Computed values

Compound	Symmetry	Case	experimental value	Functional	Remark	Result
gas-phase dissociation Zn(OiPr)2⁻ → Zn(OiPr) + OiPr⁻	-	-	-	ωB97M-V//ωB97X-D3(BJ)	not checked against measurements	0 K dissociation energy 2.34 eV
H_1 on Ni(100)	-	-	-	RPBE	-	nearest Ni neighbor distance at the minimum-energy binding site 1.86 Å; adatom height at the lowest-energy site, relative to the outermost atom of the clean surface 0.61 Å; Bader charge at the preferred adsorption site -0.27 e; magnitude of the adatom's Hirshfeld magnetic moment (spin only) at the lowest-energy site 0.01 Bohr magnetons
β-Si3N4(0001) with surface densities of 6.0 nm⁻² for NH2 and 6.0 nm⁻² for NH	-	band of the N-H stretch of weakly hydrogen-bonded NH bonded to two Si (2 modes per cell) at the reacting site before the step N-H* + SiH2I2 → N-SiH2I* + HI, 1.5 nm² per periodic cell	-	rev-vdW-DF2	such values missed their lab check in r2SCAN+rVV10	intensity-weighted band centre (harmonic) 3260 cm-1
a-InGaZnO4 (low density, 4.75 g/cc)	-	Ga atom (bonded to 5 O at 1.84 to 2.08 Å), defect-free, melt-quenched sample 7	-	HSE06 on r²SCAN geometries	such values missed their lab check; a learned potential made the glass	quadrupole interaction constant C_Q of the ⁷¹Ga nucleus 15.1 MHz
isolated slab with 6 metal-atom layers built from bulk ferroelectric Pca21 ZrO2 in the (001) orientation	-	polar axis along c, 1×2 cell, F⁻ adsorption on the positive face and F-for-O substitution on the negative face, 3 of each per 53 Å² cell	-	r²SCAN+rVV10	not checked against measurements; the k-mesh can miss a band edge	ionization potential E_vac − E_VBM at the positively polarized surface 7.27 eV; ionization energy of the negative polar surface 7.57 eV; electron affinity of the positive polar surface 3.17 eV; depth of the conduction band minimum below the vacuum level of the negative polar face 3.47 eV; calculated E_gap (counting any surface states) 4.10 eV
gaseous SiMe2(NEt2)	-	name: (diethylamido)dimethylsilicon	-	CCSD(T)//ωB97X-D3(BJ)	not checked against measurements	VIE 6.26 eV; IP_ad 5.32 eV; E(neutral) − E(anion) with both at the neutral equilibrium geometry 0.23 eV; AEA 0.92 eV; vertical detachment energy (VDE) of the anion 1.66 eV
the aqueous cleavage of the Si-N bond of Si(OH)2-NH in the ring Si(OH)2NH(SiH2NH)3 (a cluster model of silicon nitride) by HF	-	3 further explicit waters, etchant at 1 mol/L, associative path	-	PBE0-D3(BJ)/SMD//B3LYP-D4	this method missed its lab check; ωB97M-V's Si-N barriers are far below those from measured etch rates	maximum Gibbs energy rise from the reactants or any minimum to a later transition state at 25 °C 50.1 kJ/mol; log10 of the Eyring rate constant per bond (s⁻¹) at 25 °C and 1 M etchant 4.0
Co(0001) (clean surface)	-	C atom (in C10H9Ru; bonded to 2 C and Ru, and to 3 Co of the surface) of reacted RuCp2 (split into C10H9Ru (on Co) and H (on Co)), adsorbate coverage of 1.19 per nm²	-	PBEsol ΔSCF on r²SCAN+rVV10 geometries	its lab check passed, but had no case like this; other products may be lower	carbon 1s electron binding energy below the Fermi level after calibration against a single experimental peak 284.48 eV
F_O in amorphous Ga-Zn oxide (Ga:Zn = 1:1)	-	O site originally coordinated by two Ga (1.80, 1.83 Å) and one Zn (1.95 Å), Fermi level at the CBM, referenced to ½F2 and ½O2	-	DFT-HSE06	a learned potential made the glass; not checked against measurements; one site in one model	E_form, charge state +1 -0.19 eV; E_form, charge state -1 0.66 eV
3C-SiC	F-43m	Cu on Si's site, in its lowest form at each charge	-	DFT-r2SCAN	the spin is unsure; not checked against measurements	(+/0) charge transition level above the VBM 0.05 eV; pressure derivative of the (+1/0) level position above the valence-band maximum 2 meV/GPa; pressure coefficient of EC − ε(+1/0) -5 meV/GPa
inward diffusion of H at the W(110) surface	-	the most weakly bound atom of an adsorbed layer of 15.8 H atoms/nm² (9 per cell), with the others left on the surface, from its most stable site on the surface to that up to 2.15 Å deep, no tunneling	-	r²SCAN+rVV10 + harmonic transition-state theory on rescaled rev-vdW-DF2 geometries and vibrations	not checked against measurements; rough, as the saddle is mainly a motion of other atoms; the saddle leads to a state with another adatom moved	base-10 logarithm of the rate constant in s⁻¹ at 200 °C -0.8; base-10 logarithm of the rate constant in s⁻¹ at 300 °C 1.7; base-10 logarithm of the rate constant in s⁻¹ at 400 °C 3.4
Mo(110)-(2×1) with 0.5 ML of O in threefold hollow sites	-	S atom (bonded to 3 O and C) of intact adsorbed MeSO3H, adsorbate coverage of 0.89 per nm²	-	PBEsol ΔSCF on r²SCAN+rVV10 geometries	not checked against measurements; at best metastable, as a reacted form is lower	core-level S 2p3/2 binding-energy shift (relative to S bonded to 3 O and C in gaseous MeSO3H, after adding the adsorbate-free surface's work function) -1.17 eV
gas-phase proton-transfer reaction MoCl4 + HCOOH → Mo(HCOO)Cl3 + HCl	-	-	-	transition-state theory with Eckart tunneling on ωB97M-V//ωB97X-D3(BJ)	this method missed its lab check on rates	log10 of the high-pressure-limit rate constant (cm³ molecule⁻¹ s⁻¹) at 100 °C -16.5; log10 of the high-pressure-limit rate constant (cm³ molecule⁻¹ s⁻¹) at 200 °C -15.8; log10 of the high-pressure-limit rate constant (cm³ molecule⁻¹ s⁻¹) at 300 °C -15.4; log10 of the high-pressure-limit rate constant (cm³ molecule⁻¹ s⁻¹) at 400 °C -15.0
fifth transition state in the aqueous cleavage of the Si-N bond of Si(NH2)2F-NH2 (a cluster model of silicon nitride) by H3PO4	-	3 further explicit waters, etchant at 1 mol/L, associative path; at this point: 3 H transfers	-	ωB97M-V/SMD//B3LYP-D4	-	WBI(Si–N_leaving) 0.47; net atomic charge of the silicon centre from intrinsic atomic orbitals 1.83 e; net atomic charge of the leaving N from IAO population analysis -0.76 e
Cu (copper)	Fm-3m	[110] tensile deformation with full transverse and shear relaxation	-	DFT-r2SCAN	-	shortest Cu–Cu bond length at peak stress among bonds present in the unstrained crystal 2.5 Å; max. Cu-Cu interatomic distance at max. stress (zero-strain neighbor list) 2.72 Å
gaseous Mo(EtCp)(CO)2	-	name: dicarbonyl(ethylcyclopentadienyl)molybdenum	-	PBE0-D3(BJ)//ωB97X-D3(BJ)	not checked against measurements	E(neutral) − E(anion) with both at the neutral equilibrium geometry 1.33 eV; AEA 1.57 eV; vertical detachment energy (VDE) of the anion 1.87 eV
clean CoSi2(111) with the surface stacking sequence Si/Co/Si	-	N atom (bonded to N, and to Co of the surface) of intact adsorbed N2, adsorbate coverage of 0.91 per nm²	-	PBEsol ΔSCF on r²SCAN+rVV10 geometries	not checked against measurements	N 1s BE shift vs. N bound to N in N2(g), with the adsorbate-free surface's work function added -4.22 eV
a-SiCN:H with 21 at.% H (modeled as Si46N32C26H28)	-	one Kr atom, lowest-energy interstitial site of one cell, centre 1.69 Å from the nearest pristine host atom, shortest contact with the host Kr···H 2.55 Å, static configuration	-	r²SCAN+rVV10	the glass is a bond-switching model; bonds of the glass change; counted from a lower form of the glass	Bader charge on Kr 0.00 e; maximum displacement magnitude among the glass matrix atoms 3.23 Å; E_strain (glass) 0.01 eV
dimerized Si0.5Ge0.5(100)-(2×1) with all dimer atoms singly capped by fluorine	-	etch step (*Ge)(*GeF)(*Si)SiF + HF(g) → (*GeF)(*Si)SiF2 + *GeH (HF breaking the Si-Ge back bond), reacting Si initially bonded to F (1.59 Å), Si (2.35 Å), Ge (2.39 Å) and Ge (2.47 Å), breaking the 2.39 Å bond, cell area 1.22 nm²	-	HSE06-D3(BJ)//r²SCAN+rVV10 with a ωB97M-V cluster correction	not checked against measurements; one random arrangement of the alloy	reactant adsorption energy (negative if bound) -0.48 eV; product energy relative to the separated reactants -0.61 eV
MoSi2	I4/mmm	C11b structure, in compression along [001], other stresses relaxed	-	DFT-r2SCAN	-	E_strain at 0.8% compressive strain 1.4 meV atom⁻¹; E_strain at 2% compressive strain 9.0 meV atom⁻¹; E_strain at 4% compressive strain 38.1 meV atom⁻¹; E_strain at 6% compressive strain 91.1 meV atom⁻¹; E_strain at 8% compressive strain 171.9 meV atom⁻¹; E_strain at 10% compressive strain 284.3 meV atom⁻¹
gas-phase ion-pair formation e⁻ + Fe(dmbd) → Fe⁻ + dmbd⁺ + e⁻	-	dmbd: 2,3-dimethylbutadiene	-	ωB97M-V//ωB97X-D3(BJ)	not checked against measurements	thermochemical threshold Eth(0 K) 8.93 eV
the reaction CCHCCHCH(C)O* + O* → CCHCCCH(C)O* + OH* on Ru(10-15)	-	-	-	optB88-vdW//rev-vdW-DF2	the same calculation in rev-vdW-DF2 missed its lab check	energy barrier measured from the isolated adsorbed reactants 1.91 eV
N loss from adsorbed MoO2N to give MoO2* and N* on β-Mo2N(001) with Mo/N termination	-	-	-	optB88-vdW//rev-vdW-DF2	this method puts whole depositions too far uphill	ΔE of reaction with adsorbates at infinite separation -0.45 eV
GaEt3 adsorbed on bare Si(100), with buckled dimers (p(2×2))	-	coverage 0.85 per nm², reacted: split into GaC4H10 (on Si) and C2H5 (on Si), 1 Ga-C bond opened	-	r²SCAN+rVV10	this method missed its lab check; other products may be lower	reactive adsorption energy from the gas (negative if exothermic) -3.16 eV
amorphous indium gallium zinc oxide with an atomic ratio of In:Ga:Zn = 2:1:1	-	In atom (bonded to 5 O at 2.09 to 2.16 Å), defect-free, melt-quenched sample 7	-	r²SCAN with semicore states	such values missed their lab check, which had only other elements; a learned potential made the glass	QCC C_Q for In-115 200 MHz
gaseous WF4(OH)	-	name: tetrafluoro(hydroxo)tungsten	-	ωB97M-V//ωB97X-D3(BJ)	not checked against measurements	VIE 9.39 eV; IP_ad 8.60 eV; E(neutral) − E(anion) with both at the neutral equilibrium geometry 1.36 eV
gas-phase dissociative ionization e⁻ + RuCpEt → RuEt + Cp⁺ + 2 e⁻	-	-	-	r²SCAN-D4//ωB97X-D3(BJ)	not checked against measurements; a species has a lower, rearranged form	thermochemical threshold Eth(0 K) 12.30 eV
Pd2LaSi2	I4/mmm	-	a = 4.284, c = 9.862 Å (ThCr2Si2-type tetragonal, powder X-ray diffraction)	DFT-PBEsol	-	lattice parameter a 4.2423 Å; lattice constant c 9.9042 Å
Pbcn-phase Hf0.5Zr0.5O2 with Ge substituting 18.8% of the cations	-	zero external stress, random alloy modelled by one Hf13Zr13Ge6O64 SQS	-	HSE06 on r²SCAN+rVV10 geometries	not checked against measurements; the polar phase is strongly distorted	total energy difference with respect to the polar Pca2_1 polymorph -7.8 meV per formula unit
bixbyite diindium trioxide	Ia-3	Ni-for-In substitution (NiIn), In position of site symmetry S6, defect charge +1, defect density 1E20/cm³, electron-phonon scattering not included	-	PBEsol (partly with r²SCAN force constants) + T-matrix and Boltzmann transport	the same calculation in r2SCAN missed its lab check on dopants that give free carriers; the defect's scattering is probably a little low; the change in the bonds probably reaches beyond the atoms calculated	lattice thermal conductivity κL at 300 K including only the force-constant perturbation of the defect 12.0 W/m·K
amorphous In-Ga-Zn oxide (In:Ga:Zn = 2:1:2)	-	O atom (bonded to 3 In and 1 Zn; 2.59 Å from the defect) at interstitial H (charge -1; as a hydroxyl; nearest metals Ga at 2.3 Å, In at 2.4 Å, Zn at 2.7 Å, In at 2.7 Å and Zn at 2.8 Å)	-	DFT-r2SCAN	such values missed their lab check; a learned potential made the glass; it may ionize in a larger cell; metals trap two of the electrons, and in HSE06 such forms are almost never as stable as charge +1	¹⁷O quadrupole coupling constant (C_Q) 2.26 MHz; asymmetry parameter of the nuclear quadrupole interaction 0.48
decomposition of adsorbed COH to adsorbed OH and adsorbed atomic carbon on Si-terminated TaSi2(10-12)	-	-	-	optB88-vdW//rev-vdW-DF2	not checked against measurements; the surface itself rearranges	ΔE of reaction with adsorbates at infinite separation -1.06 eV